{"compound": "aluminum phosphate", "space_group": "I-4", "method": "GGA-PBEsol", "stiffness matrix element C33 [GPa]": 60.04, "stiffness matrix element C44 [GPa]": 15.51, "longitudinal sound velocity vl (polycrystalline) [km/s]": 4.686, "aggregate shear-wave velocity VS [km/s]": 3.148, "θD from elastic constants [K]": 408.2, "measured": "AlPO4 (α-quartz type, P3121): longitudinal speed of sound 5.29 km/s (298 K, Hill average from single-crystal constants, ultrasonic pulse), transverse speed of sound 3.55 km/s (298 K, Hill average from single-crystal constants, ultrasonic pulse), Debye temperature 492.5 K (298 K, from elastic constants, ultrasonic pulse)"}
{"compound": "PbSi2N4", "space_group": "I-42d", "method": "r²SCAN", "stiffness matrix element C33 [GPa]": 195.3, "stiffness matrix element C44 [GPa]": 133.3, "νH": 0.298, "longitudinal sound velocity vl (polycrystalline) [km/s]": 6.901, "aggregate shear-wave velocity VS [km/s]": 3.700, "θD from elastic constants [K]": 541.5}
{"compound": "2H-tungsten ditelluride", "space_group": "P63/mmc", "method": "rev-vdW-DF2", "stiffness matrix element C33 [GPa]": 47.14, "stiffness matrix element C44 [GPa]": 21.31, "νH": 0.176}
{"compound": "Zn3Se2Te", "space_group": "P-3m1", "method": "GGA-PBEsol", "stiffness matrix element C33 [GPa]": 125.7, "stiffness matrix element C44 [GPa]": 37.82}
{"compound": "WTaS3Se", "space_group": "P3m1", "method": "PBE+D3(BJ)", "stiffness matrix element C33 [GPa]": 70.59, "stiffness matrix element C44 [GPa]": 14.41, "νH": 0.239}
{"compound": "hafnium nitride", "space_group": "P63/mmc", "method": "LDA", "stiffness matrix element C33 [GPa]": 613.5, "stiffness matrix element C44 [GPa]": 159.4, "νH": 0.239, "longitudinal sound velocity vl (polycrystalline) [km/s]": 6.239, "aggregate shear-wave velocity VS [km/s]": 3.654, "θD from elastic constants [K]": 540.3, "measured": "HfN (B1, Fm-3m): Debye temperature 421 K (calorimetric, computed per mole of metal atoms only, low-temperature specific heat); HfN (cubic, Fm-3m): Poisson's ratio 0.25"}
{"compound": "3R-WS2", "space_group": "R3m", "method": "rev-vdW-DF2", "stiffness matrix element C33 [GPa]": 46.93, "stiffness matrix element C44 [GPa]": 16.97, "νH": 0.211}
{"compound": "Sr2TlAsI2", "space_group": "P-6m2", "method": "GGA-PBE", "stiffness matrix element C33 [GPa]": 44.50, "stiffness matrix element C44 [GPa]": 11.87}
{"compound": "LaSc2S4I", "space_group": "P4/mmm", "system": "using the LaSc2S4Br cell parameters", "method": "GGA-PBEsol", "stiffness matrix element C33 [GPa]": 76.89, "stiffness matrix element C44 [GPa]": 4.64, "νH": 0.395}
{"compound": "wurtzite CdTe", "space_group": "P63mc", "method": "PW91", "stiffness matrix element C33 [GPa]": 64.68, "stiffness matrix element C44 [GPa]": 11.33, "νH": 0.334, "longitudinal sound velocity vl (polycrystalline) [km/s]": 3.117, "aggregate shear-wave velocity VS [km/s]": 1.556, "θD from elastic constants [K]": 157.8, "measured": "CdTe (F-43m): Poisson's ratio 0.4, Debye temperature 160 K (calorimetric, limit T to 0 K); CdTe (zincblende, F-43m): longitudinal speed of sound 3.4 km/s (300 K), transverse speed of sound 1.7 km/s (300 K)"}
{"compound": "wurtzite gallium phosphide", "space_group": "P63mc", "method": "PBEsol+D3(BJ)", "stiffness matrix element C33 [GPa]": 188.5, "stiffness matrix element C44 [GPa]": 40.97, "νH": 0.252, "estimated Vickers hardness (empirical correlation) [GPa]": 7.732, "longitudinal sound velocity vl (polycrystalline) [km/s]": 6.077, "aggregate shear-wave velocity VS [km/s]": 3.498, "measured": "GaP (F-43m): Poisson's ratio 0.31 (single crystal), Knoop hardness 8.24 GPa, longitudinal speed of sound 6.32 km/s (298 K), transverse speed of sound 3.75 km/s"}
{"compound": "Ga2AlSb3", "space_group": "P3m1", "method": "LDA", "stiffness matrix element C33 [GPa]": 113.0, "stiffness matrix element C44 [GPa]": 28.59}